Within r2SCAN, K3TaO8 (I-42m) (-1.5% biaxial strain in the (001) plane) (remark: without LO-TO splitting) is found to have a top zone-centre optical mode of 904 1/cm. Experimentally, unstrained K3TaO8 (I-42m) has a highest zone-centre phonon of 833 cm⁻¹ (powder, room-temperature Raman). Within PET-OMat-S (machine-learned potential), Ti₂Ag (I4/mmm, No. 139) is found to have a ΔEf of -0.1 eV atom⁻¹. In the lab, it shows a formation enthalpy of -6.901 kJ/mol, or -0.02384 eV/atom (powder, direct synthesis calorimetry). BaCuO₂ (Cmcm, No. 63) was studied in MACE-MPA-0 (machine-learned potential), where its atomic volume equals 17 A^3/atom. Within PBE, HfTaTiVSi₈ (Cm, No. 8) (ε_[010] = -1%, uniaxial) is found to have a calculated band-gap energy of 0.0 eV. A nanosheet of MoSeTe (in-plane uniaxial ε = +1.2%, ⊥ shortest lattice translation) was studied in PET-OMAD-S (machine-learned potential), where its energy relative to the unstrained structure equals 1.316 meV per atom and its uniaxial stress as force per unit width (positive for tension) equals 1.062 N/m. Within PET-OMat-S (machine-learned potential), monoclinic LaTaO₄ (ε_[100] = -0.75%, uniaxial) is found to have an atomic volume of 14 A^3/atom. Experimentally, unstrained LaTaO4 (P21/c) has a volume of 13.59 Å³/atom (diffraction). Within LDA, Bi2Se3 (Pnma) (at 1.5 GPa) (remark: doubtful) is found to have a hole effective mass (harmonic mean over directions) of 0.332 m0. Experiment gives Bi2Se3 (R-3m) at ambient pressure a hole mass of 0.12 m_e. Within PBEsol, BC₂N (P222₁, No. 17) ((010) in-plane biaxial strain of -2.4%) is found to have a unit cell dimension a of 3.496 Å, a lattice constant b of 3.661 Å, a c lattice constant of 3.501 Å, a D_calc of 3.620 g/cm^3, a ⟨dNN⟩ of 1.526 Å and a shortest N–neighbor distance in the first coordination shell of 1.524 Å. Within rSCAN, PbLa2SnO6 (R3) is found to have a hole effective mass (harmonic mean over directions) of 2.027 m0. Se (C2/m, No. 12) (pressure: 6 GPa) was studied in PBE, where its atomic volume equals 21 A^3/atom. When Se (P21/c) at ambient pressure is measured, the volume is 29.81 Å³/atom (299 K, diffraction). Co₂Pd (P3̄m1, No. 164) was studied in r2SCAN, where its lowest optical phonon frequency at Γ (imaginary shown as negative) equals 88.45 1/cm. MnFe₃Pd₂Ni₂ (P4mm, No. 99) was studied in PET-OMat-S (machine-learned potential), where its lowest optical phonon frequency at Γ (imaginary shown as negative) equals 71.60 1/cm. ScAlN₂ (P4/mmm, No. 123) was studied in PBEsol (remark: without LO-TO splitting), where its top zone-centre optical mode equals 630 1/cm. Within RPBE, BaSr2P2O8 (R-3m) (+4.5% biaxial strain in the (0001) plane, other dimensions held) is found to have a hole effective mass (harmonic mean over directions) of 2.507 m0. Within PET-MAD-S 1.6 (machine-learned potential), PtSe (P6₃/mmc, No. 194) is found to have a ΔEf of 0.0 eV atom⁻¹. Within TPSS, Ga3Al2Sb5 (C2) is found to have a hole effective mass (harmonic mean over directions) of 0.103 m0. L12 PtNi₃ (pressure: 8 GPa) was studied in r2SCAN, where its net magnetization equals 0.7 μB per atom. Measurements on PtNi3 (Cu3Au type (L1_2), ordered, Pm-3m) at ambient pressure find a saturation moment per atom of 0.38 μB (annealed, ordered; extrapolated to 0 K). tetragonal WSi₂ (I4/mmm, No. 139) was studied in revTPSS, where its density of states within about 0.2 eV of the Fermi energy equals 0.085 states/eV per atom. ZrVCu6 (Pmm2) was studied in MACE-MPA-0 (machine-learned potential) (remark: without LO-TO splitting), where its top zone-centre optical mode equals 225 1/cm. PdSi (P213) was studied in PW91, where its ΔEf equals -0.3 eV atom⁻¹. In experiments on PdSi (Pnma), the formation enthalpy is -57.8 kJ/mol, or -0.3 eV/atom. Within WC, marcasite-type RuAs₂ (ε_[010] = +0.5%, uniaxial) (remark: without LO-TO splitting) is found to have a top zone-centre optical mode of 300 1/cm. Within HSE06@PBE, a sheet of GeBiSbS4 (remark: doubtful) is found to have an IP of 6.0 eV. t-BaSnF₄ was studied in r2SCAN, where its one-third of the trace of the high-frequency dielectric tensor equals 3.011, its directionally averaged long-wavelength refractive index equals 1.735 and its linear birefringence (e-ray index minus o-ray index) equals -0.102. Within PBE+D3(BJ), SnSSe (P63mc) (+1.5% biaxial strain in the (0001) plane, other dimensions held) is found to have an energy relative to the unstrained structure of 4.554 meV per atom and a ⟨σ∥⟩ (tension positive) of 1.987 GPa. A sheet of Sn3V2O8 (+3.6% biaxial strain in its plane) was studied in HSEsol, where its electron affinity (EA) equals 3.2 eV. Within PET-OMat-S (machine-learned potential), Cr3Te (Fm-3m) is found to have an atomic volume of 14 A^3/atom. NbW₃S₇Se (Pm, No. 6) (+2% equibiaxial strain in (001), other strain components zero) was studied in GFN1-xTB (tight binding), where its energy relative to the unstrained structure equals 8.753 meV per atom and its ⟨σ∥⟩ (tension positive) equals 3.769 GPa. beta-Co was studied in PBE, where its atomic volume equals 11 A^3/atom. Experiment gives Co (Fm-3m) a volume of 11.17 Å³/atom (diffraction). Within PBEsol, YAlO3 (R-3) (at 8 GPa) is found to have a unit cell dimension a of 5.152 Å, a c lattice constant of 14.03 Å, a D_calc of 5.063 g/cm^3, a ⟨dNN⟩ of 1.943 Å, a shortest Y–neighbor distance in the first coordination shell of 2.142 Å and a d_max from Y to its first coordination shell of 2.336 Å. Measurements on YAlO3 (orthorhombic, Pnma) find a density of 5.35 g/cm³ (single crystal, undoped). Within PBEsol, InAlMgO₄ (R3m, No. 160) (remark: doubtful: it includes the strain energy of another functional's geometry) is found to have a ΔEf of -2.5 eV atom⁻¹. Eu₄Ag₃InAs₄ (P6̄m2, No. 187) (pressure: 1.5 GPa) was studied in LDA, where its atomic volume equals 22 A^3/atom. Within PBEsol0, YScAlN3 (I4mm) is found to have a calculated minimum direct band gap of 2.313 eV.